Formula & Symmetry & System & Theory & Remark & Calculated lowest direct band-gap energy E_dir [eV] & observed \\
\hline
GeSi5C6 & C222, orthorhombic & fixed SnSi5C6 cell & HSE06 & - & 2.373 & - \\
tetradymite Bi2Te2S & - & sheared by +3.6% between the [11-20] and [0001] axes & r²SCAN & - & 0.570 & unstrained Bi2Te2S (R-3m): band gap 0.22 eV (polycrystal, from the Seebeck coefficient against temperature) \\
SnCl2 & C2/m, monoclinic & - & RS-DDH+SOC & - & 3.598 & SnCl2 (Pnma): band gap 3.9 eV (300 K, diffuse reflectance) \\
InAlN2 & R3m, rhombohedral & -1.6% (10-10) biaxial strain & DD-RSH-CAM & - & 2.218 & Al0.5In0.5N (alloy, wurtzite, P63mc): optical gap 2.56 eV (film, sputtered on sapphire, degenerate n-type 10^20-10^21 cm-3, Burstein-Moss shifted) \\
CaSnO3 & Cmcm, orthorhombic & -2% uniaxial strain parallel to [100] & GW (G₀W₀@PBEsol) & - & 4.478 & - \\
Na3TeF & Pm-3m, cubic & +1.2% uniaxial strain parallel to [111] & HSE06 & - & 3.441 & - \\
GaAl2Sb3 & P3m1, trigonal & pressurized to 8 GPa & evGW0@r2SCAN & - & 1.937 & - \\
HfZr4S3Se7 & P3m1, trigonal & - & HSE06+D3(BJ) & - & 1.646 & - \\
wurtzite GaN & - & - & HSE06 & - & 3.247 & band gap 3.42 eV (wurtzite, 300 K) \\
Mg2HgZn2Te5 & R3m, rhombohedral & pressurized to 1 GPa & MN12-SX & - & 1.478 & - \\
MgBeGe2P4 & I-4, tetragonal & - & MS1 & - & 1.817 & - \\
Cd2YSbO6 & R3, rhombohedral & - & GW (G₀W₀@r2SCAN) & - & 3.601 & - \\
Ag3TiF7 & R3m, rhombohedral & -2% uniaxial strain parallel to [11-20] & HSE12s & - & 3.882 & - \\
tetragonal scheelite BiVO4 & - & +2% uniaxial strain parallel to [001] & rMS-RPBEl & - & 2.423 & - \\
CdPbF6 & R-3 & - & DD-r2SCANH & - & 6.928 & - \\
CuCd2InSe4 & Cm, monoclinic & -1% (010) biaxial strain & r2SCAN+rVV10 & doubtful: the gap is so narrow that the bands may be crossed or inverted & 0.028 & unstrained CuCd2InSe4 (alloy, F-43m): band gap 1.05 eV \\